Simulation summary

Sr3Sc2O6 (I4/mmm, No. 139) by r²SCAN => volume 15 Å^3/atom
Ag2GeTeO6 (R3) by r²SCAN => volume 13 Å^3/atom
YMgAu (P-62m, No. 189) by r²SCAN => volume 23 Å^3/atom
β-Ti3Au (Pm-3n), no spin by r²SCAN => volume 16 Å^3/atom [experimental value: Ti3Au (Pm-3n): volume 16.54 Å³/atom (diffraction)]
CrMoTe4 (P-6m2, No. 187) by r2SCAN+rVV10 => volume 26 Å^3/atom
BiNiO3 (P21/c, No. 14) by r²SCAN => volume 11 Å^3/atom
CrWTe4 (P-6m2) by r2SCAN+rVV10 => volume 26 Å^3/atom
Ti3Ni3Zn2Ga (Amm2, No. 38) by r²SCAN => volume 13 Å^3/atom
TbTi2N (Cmmm, No. 65) by r²SCAN => volume 17 Å^3/atom
Cs2TeSe4 (C2/m, No. 12) by r2SCAN+rVV10 => volume 35 Å^3/atom
Sc4Rh7Ge6 (Im-3m, No. 229) by r²SCAN => volume 16 Å^3/atom
NdSb3Te6 (P21/m, No. 11) by r2SCAN+rVV10 => volume 34 Å^3/atom
ZnSn(BO3)2 (R-3) by r²SCAN => volume 10 Å^3/atom
TiFeAs (Pnma, No. 62) by r²SCAN => volume 14 Å^3/atom
Fe14AlGe (Pm-3m, No. 221) by r²SCAN => volume 12 Å^3/atom
LuIrPtSi2 (P4/nmm, No. 129) by r²SCAN => volume 16 Å^3/atom
SrZn2N2 (P-3m1) by HSE => volume 13 Å^3/atom
NbV2P (Cmcm) by r²SCAN => volume 14 Å^3/atom
ZnBe3Te4 (P-43m, No. 215) by r²SCAN => volume 24 Å^3/atom
SrFeTi(PO4)3 (R3c) by r2SCAN+U => volume 13 Å^3/atom
Fe5B2 (Cmmm, No. 65) by revTPSS => volume 9 Å^3/atom
CaAl2O4 (P21/m, No. 11) by r2SCAN+rVV10 => volume 10 Å^3/atom [experimental value: CaAl2O4 (P21/c): volume 12.76 Å³/atom (diffraction)]
Ni3PtSi4 (P21/m) by r²SCAN => volume 13 Å^3/atom
YNi5Zn7 (Imm2) by r²SCAN => volume 13 Å^3/atom
CsK2AlO3 (C2/m, No. 12) by r²SCAN => volume 19 Å^3/atom
Cd6MnO8 (Fm-3m, No. 225) by HSE => volume 13 Å^3/atom
BaMgFe4O7 (Cc, No. 9) by r2SCAN+U => volume 13 Å^3/atom
Fe4Co (Cmmm) by r²SCAN => volume 12 Å^3/atom
Zn3Ta2O8 (C2/c) by r²SCAN => volume 12 Å^3/atom [experimental value: volume 12.26 Å³/atom (diffraction)]
Li5Cu6(P2O7)4 (P-1, No. 2) by r2SCAN+U => volume 11 Å^3/atom
Sr2MnO4 (I4/mmm) by r²SCAN => volume 13 Å^3/atom [experimental value: volume 12.80 Å³/atom (diffraction)]
Cu2MgGeTe4 (I-42m, No. 121) by r²SCAN => volume 28 Å^3/atom